crystal & symmetry & case & theory & remark & result & lab value \\
\hline
Nb$_3$Zr$_3$C$_2$N$_4$ & P4mm & biaxially strained by +3% in the (001) plane & PBE & doubtful & total energy per atom referenced to zero strain 38.33 meV atom⁻¹ & - \\
ZrSSe & P3m1 & - & PET-OMat-S+D3(BJ) (machine-learned potential) & - & c$_{44}$ 15.20 GPa & - \\
ordered HfSe$_{1.25}$Te$_{0.75}$ & Cm & Cm ordering, 46% unlike pairs & RPBE & doubtful: it includes the strain energy of another functional's geometry & energy relative to the Cm ordering with 33% unlike pairs -7.236 meV atom⁻¹ & - \\
potassium hexabromoselenate & Fm-3m & biaxially strained by +0.5% in the (001) plane & PBEsol & - & calculated minimum vertical band gap 1.900 eV & - \\
thortveitite-type magnesium pyroarsenate & - & -1% uniaxial deformation along [100] & HSE06@PBE & - & calculated band-gap energy 4.94 eV & - \\
Pt$_5$Mo & Cm & biaxially strained by +3% in the (001) plane & LDA & - & cell volume per atom 15.1 Å³/atom & - \\
Al$_2$Fe$_3$Mo$_3$C$_2$ & P-4m2 & 4 GPa & LAK & - & magnetic moment per atom 0.77 μ_B/atom & - \\
W2Se3Te & - & sheet, +3% uniaxial strain in its plane, at right angles to a shortest lattice vector & PBE+SOC & doubtful & valence band maximum below the vacuum level 4.94 eV & - \\
ScInGa2O6 & R3 & +3% biaxial strain in the (0001) plane, other dimensions held & PBE & doubtful & total energy per atom referenced to zero strain 25.02 meV atom⁻¹ & - \\
fluorite-type silica & - & - & PBEsol & - & calculated minimum vertical band gap 1.914 eV & SiO2 (P42/mnm): optical gap = 8.75 eV (single crystal, 290 K, optical absorption threshold) \\
InGa3S4 & P3m1 & - & LDA & - & CBM effective mass 0.16 mₑ & - \\
CrRhSr$_3$O$_6$ & R-3c & - & PBE+U & - & E$_{form}$ -2.55 eV per atom & - \\
PtSr$_2$SO$_6$ & C2/m & - & SevenNet-l3i5 (machine-learned potential) & - & isotropic shear modulus μ (Hill approximation) 32.47 GPa; modulus of elasticity (Hill average) 84.84 GPa; isotropic Poisson ratio (VRH) 0.306; longitudinal sound velocity v$_l$ (polycrystalline) 4.511 km s⁻¹; transverse sound velocity v$_t$ of the polycrystalline aggregate 2.384 km s⁻¹; Debye temperature from elastic constants 325.5 K & - \\
Ca2YTaF12 & C222 & on the lattice of Sr2YTaF12 & LDA & - & calculated band-gap energy 4.51 eV & - \\
Ca2SSe & P-6m2 & - & LDA & - & bulk modulus 49 GPa & - \\
MoRu2IrO8 & Imm2 & at 10 GPa & PBEsol & - & density of states N(E) averaged over approximately E$_F$ ± 0.4 eV 0.424 states/eV per atom & - \\